Relaxed structures from a DFT study of AlP (F-43m) with O on 1.56% of the P sites (3.8×10²⁰ cm⁻³); periodic array of neutral dopants, at the undoped r2SCAN lattice

They can include metastable forms, forms that only their symmetry keeps from distorting, and reference structures, such as a clean host or a free molecule. Many lattices were held, and may come from another functional.

A doped cell (64 Al, 1 O and 63 P atoms, net moment 1 μB), relaxed in r2SCAN on the undoped crystal's lattice:
128
Lattice="0 10.9567 10.9567 10.9567 0 10.9567 10.9567 10.9567 0" pbc="T T T"
Al 2.767 2.767 0.024
Al 5.496 5.496 0.018
Al 8.23 8.23 0.004
P 1.377 1.377 1.364
P 4.131 4.131 1.396
P 6.864 6.864 1.386
P 9.599 9.599 1.37
Al 2.738 0.005 2.737
Al 0.005 2.738 2.737
Al 5.493 2.743 2.753
Al 2.743 5.493 2.753
Al 8.23 5.483 2.751
Al 5.483 8.23 2.751
P 4.112 1.371 4.109
P 1.371 4.112 4.109
P 6.868 4.11 4.127
P 9.599 6.848 4.121
P 4.11 6.868 4.127
P 6.848 9.599 4.121
P 12.33 9.589 4.111
P 9.589 12.33 4.111
Al 2.74 2.74 5.478
Al 5.484 5.484 5.483
Al 8.218 8.218 5.486
Al 13.695 8.216 5.484
Al 10.957 10.957 5.479
Al 8.216 13.695 5.484
P 6.854 1.365 6.844
P 4.11 4.11 6.847
P 1.365 6.854 6.844
P 15.069 9.587 6.849
P 12.326 12.326 6.848
P 9.587 15.069 6.849
P 9.692 4.014 6.861
P 6.849 6.849 6.86
P 12.334 6.843 6.856
P 9.589 9.589 6.852
P 4.014 9.692 6.861
P 6.843 12.334 6.856
Al 5.479 2.732 8.211
Al 8.259 5.431 8.201
Al 2.732 5.479 8.211
Al 13.724 5.502 8.245
Al 10.962 8.216 8.217
Al 16.45 8.231 8.222
Al 5.431 8.259 8.201
Al 8.216 10.962 8.217
Al 13.697 10.956 8.218
Al 5.502 13.724 8.245
Al 10.956 13.697 8.218
Al 8.231 16.45 8.222
P 9.692 1.382 9.493
P 1.382 9.692 9.493
P 6.855 4.098 9.577
P 12.359 4.101 9.579
P 9.59 6.833 9.572
P 4.098 6.855 9.577
P 15.087 6.875 9.609
P 6.833 9.59 9.572
P 12.328 9.587 9.59
P 17.825 9.605 9.589
P 9.587 12.328 9.59
P 15.066 12.325 9.588
P 4.101 12.359 9.579
P 6.875 15.087 9.609
P 12.325 15.066 9.588
P 9.605 17.825 9.589
Al 8.259 2.723 10.909
Al 10.959 5.455 10.934
Al 8.201 8.201 10.931
Al 2.723 8.259 10.909
Al 5.455 10.959 10.934
Al 16.426 16.426 10.948
Al 13.7 8.231 10.972
Al 10.952 10.952 10.958
Al 16.44 10.961 10.962
Al 8.231 13.7 10.972
Al 13.689 13.689 10.957
Al 10.961 16.44 10.962
P 9.59 4.094 12.311
P 6.837 6.837 12.315
P 12.328 6.828 12.306
P 4.094 9.59 12.311
P 9.569 9.569 12.302
P 15.067 9.605 12.346
P 6.828 12.328 12.306
P 12.322 12.322 12.332
P 17.806 12.339 12.327
P 9.605 15.067 12.346
P 15.055 15.055 12.333
P 12.339 17.806 12.327
Al 10.933 8.184 13.663
Al 8.184 10.933 13.663
Al 13.681 10.961 13.722
Al 19.174 10.964 13.696
Al 10.961 13.681 13.722
Al 16.387 13.68 13.737
Al 13.68 16.387 13.737
Al 19.158 16.409 13.679
Al 10.964 19.174 13.696
Al 16.409 19.158 13.679
P 9.569 6.824 15.048
P 12.301 9.549 15.028
P 6.824 9.569 15.048
P 9.549 12.301 15.028
P 17.789 15.051 15.068
P 15.051 17.789 15.068
P 14.971 12.339 15.17
P 12.339 14.971 15.17
Al 10.871 10.871 16.35
Al 10.952 5.48 16.431
Al 13.681 8.243 16.439
Al 5.48 10.952 16.431
Al 16.419 10.964 16.442
Al 8.243 13.681 16.439
Al 10.964 16.419 16.442
Al 16.412 16.412 16.437
Al 19.141 19.141 16.411
Al 13.576 13.576 16.727
P 9.549 9.549 17.779
P 15.058 15.058 17.838
P 17.784 17.784 17.806
O 12.706 12.706 18.184
Al 13.576 11.248 19.055
Al 11.248 13.576 19.055
Al 10.961 8.243 19.16
Al 8.243 10.961 19.16
Al 10.964 10.964 21.897

A doped cell (64 Al, 1 O and 63 P atoms), relaxed in r2SCAN on the undoped crystal's lattice:
128
Lattice="0 10.9567 10.9567 10.9567 0 10.9567 10.9567 10.9567 0" pbc="T T T"
Al 5.478 5.478 -0.001
Al 8.218 8.218 -0.001
P 1.37 1.37 1.363
P 4.107 4.107 1.367
P 6.848 6.848 1.37
P 9.589 9.589 1.367
Al 2.737 0.002 2.737
Al 0.002 2.737 2.737
Al 8.218 5.478 2.74
Al 5.478 8.218 2.74
P 4.109 1.369 4.108
P 1.369 4.109 4.108
P 6.851 4.107 4.11
P 9.589 6.845 4.11
P 4.107 6.851 4.11
P 6.845 9.589 4.11
P 12.327 9.587 4.108
P 9.587 12.327 4.108
Al 5.48 0.002 5.481
Al 2.74 2.74 5.478
Al 0.002 5.48 5.481
Al 5.481 5.481 5.481
Al 8.215 8.215 5.481
Al 13.693 8.216 5.481
Al 10.956 10.956 5.478
Al 8.216 13.693 5.481
P 6.855 1.37 6.848
P 4.109 4.109 6.848
P 12.326 6.841 6.848
P 1.37 6.855 6.848
P 9.587 9.587 6.848
P 15.066 9.587 6.847
P 6.841 12.326 6.848
P 12.326 12.326 6.848
P 9.587 15.066 6.847
P 9.647 4.049 6.853
P 6.848 6.848 6.857
P 4.049 9.647 6.853
Al 5.48 2.737 8.215
Al 2.737 5.48 8.215
Al 8.246 5.45 8.214
Al 5.45 8.246 8.214
Al 10.959 8.216 8.215
Al 8.216 10.959 8.215
Al 13.697 10.956 8.218
Al 10.956 13.697 8.218
P 9.647 1.375 9.527
P 12.321 4.049 9.527
P 1.375 9.647 9.527
P 4.049 12.321 9.527
P 6.852 4.106 9.584
P 9.59 6.844 9.584
P 15.064 6.845 9.585
P 4.106 6.852 9.584
P 6.844 9.59 9.584
P 12.326 9.587 9.588
P 17.808 9.589 9.585
P 9.587 12.326 9.588
P 15.066 12.327 9.588
P 6.845 15.064 9.585
P 12.327 15.066 9.588
P 9.589 17.808 9.585
Al 8.246 2.736 10.929
Al 10.96 5.45 10.929
Al 2.736 8.246 10.929
Al 5.45 10.96 10.929
Al 5.479 5.479 10.957
Al 8.217 8.217 10.957
Al 13.693 8.215 10.959
Al 10.959 10.959 10.959
Al 16.437 10.96 10.959
Al 8.215 13.693 10.959
Al 13.693 13.693 10.959
Al 10.96 16.437 10.959
P 9.59 4.106 12.322
P 6.848 6.848 12.326
P 12.317 6.848 12.326
P 4.106 9.59 12.322
P 9.59 9.59 12.331
P 15.064 9.589 12.329
P 6.848 12.317 12.326
P 12.326 12.326 12.333
P 17.805 12.335 12.326
P 9.589 15.064 12.329
P 15.062 15.062 12.331
P 12.335 17.805 12.326
Al 8.217 5.479 13.696
Al 13.693 5.481 13.694
Al 5.479 8.217 13.696
Al 10.96 8.246 13.724
Al 8.246 10.96 13.724
Al 13.698 10.955 13.708
Al 19.172 10.96 13.694
Al 5.481 13.693 13.694
Al 10.955 13.698 13.708
Al 16.407 13.692 13.724
Al 13.692 16.407 13.724
Al 10.96 19.172 13.694
P 9.59 6.852 15.069
P 6.852 9.59 15.069
P 12.321 9.647 15.126
P 9.647 12.321 15.126
P 15.005 12.332 15.126
P 12.332 15.005 15.126
P 17.8 15.062 15.069
P 15.062 17.8 15.069
Al 8.246 8.246 16.438
Al 13.698 8.23 16.433
Al 16.423 10.955 16.433
Al 8.23 13.698 16.433
Al 10.955 16.423 16.433
Al 16.407 16.407 16.438
Al 11.109 11.109 16.588
Al 13.543 13.543 16.588
P 9.647 9.647 17.799
O 12.326 12.326 17.805
P 15.005 15.005 17.799
P 17.805 17.805 17.796
Al 13.543 11.109 19.022
Al 11.109 13.543 19.022
Al 10.955 8.23 19.176
Al 8.23 10.955 19.176
Al 16.423 13.698 19.176
Al 13.698 16.423 19.176
Al 19.172 16.437 19.171
Al 16.437 19.172 19.171
Al 10.955 10.955 21.901
Al 13.698 13.698 21.901
